Calculated properties

| Compound | Symmetry | System | Functional | Remark | net magnetic moment μ [μB per atom] | experiment |
|---|---|---|---|---|---|---|
| vanadium iron oxide (VFeO$_3$) | R3 | keeping the CrFeO$_3$ lattice | PBEsol | - | 0.00 | unstrained VFeO3 (phase not stated): saturation moment per atom = 0.03 μB (4.2 K, at 11 kG, weak net moment, vibrating coil magnetometer) |
| CoTiF6 | Fm-3m | -4.5% biaxial strain in the (001) plane | AM05 | not the ground state | 0.38 | - |
| strontium iron tungsten oxide (Sr$_3$FeWO$_7$) | I4mm | - | PBE | - | 0.32 | - |
| intermetallic CoTi | Pm$\bar{3}$m | - | r2SCAN | doubtful | 0.44 | - |
| Sr2IrNiO6 | I4/m | - | PBE | - | 0.49 | - |
| CoPd | P-6m2 | on the lattice of CoCu | PW91 | - | 1.05 | unstrained CoPd (alloy, Fm-3m): saturation moment per atom = 1.165 μB (magnetic induction) |
| Mg3Fe3As4 | P-43m | - | PBE | not the ground state | 0.46 | - |
| VBiN$_2$F$_2$ | Cmmm | [001], [100] shear strain component = +2.25% | PBE | - | 0.18 | - |
| austenite (Fe) | - | - | LDA | not the ground state | 0.00 | Fe (fcc, Fm-3m): saturation moment per atom = 2.5 μB (film, metastable fcc, epitaxial, high-spin, lattice constant 3.65 A) |
| gadolinium zinc germanide (Gd$_3$Zn$_4$Ge$_4$) | Immm | - | PBE+U | - | 2.00 | - |
| MnAg$_3$I$_6$O$_{18}$ | P$\bar{1}$ | - | PBE+U | - | 0.14 | - |
| intermetallic TiTa$_2$NbCo$_8$ | R3m | uniaxial strain ∥ [0001]: +0.8% | r2SCAN+rVV10 | - | 0.92 | - |
| NaSrVO4 | Pnma | - | PBE+U | - | 0.00 | - |
| MnPbO4 | Cmmm | - | LDA+U | - | 0.51 | - |
| intermetallic CoRu | P2/m | - | PBEsol | - | 0.22 | - |
| intermetallic TiCr$_2$Ga$_6$ | C222 | - | PBE | - | 0.58 | - |
| L10 NiFe | P4/mmm | at a pressure of 1.5 GPa | LDA | - | 1.44 | Fe0.5Ni0.5 (alloy, Fm-3m) at ambient pressure: saturation moment per atom = 1.65 μB (magnetisation) |
| H$_4$MnO$_2$Br$_2$ | C2/m | uniaxial strain ∥ [010]: +1% | r2SCAN | not the ground state | 0.56 | - |
| TlMnVF7 | Cmcm | - | r2SCAN | - | 0.60 | - |
| Na2MnCl4 | Pbam | +3% uniaxial strain along [001] | r2SCAN | - | 0.71 | - |
| titanium chromium aluminum nitride (Ti$_4$CrAlN$_2$) | P$\bar{6}$m2 | uniaxial strain ∥ [0001]: +1% | PBEsol | - | 0.29 | - |
| intermetallic NbWCo$_4$ | F$\bar{4}$3m | uniaxial strain ∥ [001]: +3% | PBEsol | doubtful | 0.15 | - |
| Sr6Gd2In4O15 | C2 | - | PBE+U | - | 0.52 | - |
| lithium manganese cobalt oxide (LiMn$_4$Co$_3$O$_{12}$) | Im$\bar{3}$ | - | r2SCAN | - | 1.00 | - |
| VLiP$_2$O$_7$ | P2$_1$ | - | r2SCAN | - | 0.18 | - |
| L12 FePd$_3$ | - | - | PBEsol | - | 1.09 | saturation moment per atom = 1.1 μB (Cu3Au type, polycrystal, atomically ordered, extrapolated to 0 K, magnetisation) |
| niobium chromium nitride (NbCrN$_2$) | P4/mmm | [100] axis strained by +3%, remaining dimensions unchanged | LDA | - | 0.59 | - |
| manganese zinc tin carbide (Mn$_6$ZnSnC$_2$) | P4/mmm | [100] axis strained by +3.6%, remaining dimensions unchanged | PBEsol | - | 0.89 | unstrained MnSn0.166667Zn0.166667C0.333333 (alloy, Pm-3m): saturation moment per atom = 0.192 μB (1.8 K, isothermal magnetization M(H)) |
| hcp Ni | P63/mmc | - | PBEsol | - | 0.65 | Ni (fcc, Fm-3m): saturation moment per atom = 0.6 μB |
| cesium nickel hafnium fluoride (CsNiHfF$_7$) | Cmcm | - | PBE+U | - | 0.20 | - |
| manganese ruthenium palladium nitride (Mn$_6$RuPdN$_2$) | P4/mmm | -0.75% biaxial strain parallel to (001) | PBEsol | doubtful | 1.14 | - |
| RuNbO4 | Cmmm | - | LDA | - | 0.13 | - |